Simulation summary

hexagonal close-packed Ni / GGA-PBE / volume: 10.9 Å^3/atom; vs measured: Ni (Fm-3m): volume 10.94 Å³/atom (293 K, diffraction)
Sc4AlN5 (I4/mmm, No. 139), -2% [100] uniaxial strain / GGA-PBE / unit-cell edge length c: 22.20 Å / mass per unit volume: 4.240 g cm⁻³ / average nearest-neighbour interatomic distance: 2.149 Å / shortest Al–neighbor distance in the first coordination shell: 2.092 Å / largest Al–ligand distance in the first coordination shell: 2.210 Å / average lateral strain: 0.365 %
Cu2HgSiS4 (I-4, No. 82) / PET-MAD-S 1.6 (machine-learned potential) / formation energy per atom: -0.49 eV/atom
MgMnF4 (Cmmm, No. 65) / HSE / calculated band gap Eg: 5.15 eV
Sn2AsBr (Amm2, No. 38), +3% [100] uniaxial strain / rev-vdW-DF2 / elastic strain energy: 2.820 meV per atom / uniaxial normal stress (compression negative): 1.188 GPa
MgCd2Zn2S5 (R3m, No. 160) / MACE-MPA-0 (machine-learned potential) / lowest zone-center optical phonon frequency (negative if imaginary): 29.49 cm^-1
Sr2PbNbO6 (Fm-3m, No. 225) / DFT-LDA / formation energy per atom: -2.60 eV/atom
Ga2NP (P3m1, No. 156) / GGA-PBE / volume: 16.1 Å^3/atom
K3MoBr6 (Fm-3m) / HSE06@PBE / magnetization M: 0.30 μB per atom
WMoSe4, sheet, -0.75% uniaxial strain in its plane, at right angles to a shortest lattice vector / GGA-PBEsol / lowest zone-center optical phonon frequency (negative if imaginary): 104.1 cm^-1
KLaHfRuO6 (F-43m) / MACE-MPA-0 (machine-learned potential) / formation energy per atom: -2.59 eV/atom
Cd3HgZn2S6 (Cm, No. 8) / Stillinger-Weber (force field) / volume: 23.1 Å^3/atom
VRe3P4 (Pmm2) / PET-OMat-S (machine-learned potential) / formation energy per atom: -0.39 eV/atom
CdZn2SSe2 (Cm, No. 8), +0.5% [100] uniaxial strain / GGA-PBE / calculated band gap Eg: 0.95 eV
SrAg2ZrSe4 (Cmm2, No. 35), in the SrAg2ZrTe4 lattice / GGA-PBE (remark: without LO-TO splitting) / highest Γ-point phonon frequency: 243 cm^-1
Ni8As6BiSb (Fmm2, No. 42), +3% [001] uniaxial strain / GGA-PBE / largest Sb–ligand distance in the first coordination shell: 2.586 Å / average lateral strain: -1.045 %
CaMgNH (I4_1md, No. 109) / GGA-PBE / volume: 13.6 Å^3/atom
Ti2Mo9Cu (C2/m) / GGA-PBEsol / shortest Ti–neighbor distance in the first coordination shell: 2.655 Å / largest Ti–ligand distance in the first coordination shell: 3.181 Å
Hf2Zr5N7 (C2/m, No. 12), (010) plane strained biaxially by +2.4% / DFT-LDA / calculated band gap Eg: 0.00 eV
GaAl3AsSb3 (Cm) / GLLB-SC / electron band mass: 0.09 m₀
NbAg (P4/nmm, No. 129), (001) plane strained biaxially by -1% / r²SCAN / out-of-plane strain ε⊥ for the (001) orientation: 1.066 %
B2 ScAg / DFT-LDA / C44: 50.36 GPa / Poisson's ratio (Voigt–Reuss–Hill average): 0.360 / vL (polycrystal): 4.599 km s⁻¹ / transverse acoustic velocity vT in polycrystalline form: 2.149 km s⁻¹ / Debye characteristic temperature from elastic data: 271.7 K
cubic perovskite PbHfO3, pressure: 5 GPa / SevenNet-l3i5 (machine-learned potential) / Voigt–Reuss–Hill shear modulus: 87.68 GPa / polycrystalline Young's modulus (Hill): 227.4 GPa / C11: 355.2 GPa / C12: 102.4 GPa / C44: 68.39 GPa / Poisson's ratio (Voigt–Reuss–Hill average): 0.297
Ti2VWSi8 (C222, No. 21), (001)-plane biaxial strain: -3%, cell clamped out of plane / r²SCAN / D(E) averaged from about 0.4 eV below to about 0.4 eV above EF: 0.315 states/eV per atom / average in-plane normal stress (+ tensile, − compressive): -16.12 GPa
Ga4AlSbAs4 (I-4m2, No. 119) / SevenNet-l3i5 (machine-learned potential) / volume: 24.9 Å^3/atom
BP (P-6m2, No. 187) / GLLB-SC / calculated Eg^dir: 1.344 eV; vs measured: BP (F-43m): smallest direct gap 4.25 eV (film, photo- and electroreflectance)
TiTaCAl (R3m, No. 160), in the TiTaCSi lattice / DFT-LDA / D(E) averaged from about 0.2 eV below to about 0.2 eV above EF: 0.357 states/eV per atom / ⟨vF⟩: 3.633 10⁵ m/s
zinc-blende GaAs / optB88-vdW / HV (empirical estimate): 5.671 GPa / vL (polycrystal): 4.675 km s⁻¹ / transverse acoustic velocity vT in polycrystalline form: 2.748 km s⁻¹ / Debye characteristic temperature from elastic data: 313.7 K; vs measured: Knoop hardness 750 kgf/mm², or 7.35 GPa (50 g load), longitudinal speed of sound 5.24 km/s, transverse speed of sound 3.35 km/s (300 K), Debye temperature 350 K
Cs2MnNiI6 (P-3m1, No. 164), -3.6% [1-100] uniaxial strain / GGA-PBE / volume: 40.1 Å^3/atom
TaWMoP3 (R3, No. 146) / SevenNet-0 (machine-learned potential) / lowest zone-center optical phonon frequency (negative if imaginary): 69.49 cm^-1
AuSbS2 (R3m, No. 160) / GGA-PBEsol / formation energy per atom: -0.01 eV/atom
GaS, nanosheet, uniaxial ΔL/L0 = +1% along the in-plane direction orthogonal to a shortest lattice vector / r²SCAN / calculated Eg^dir: 2.817 eV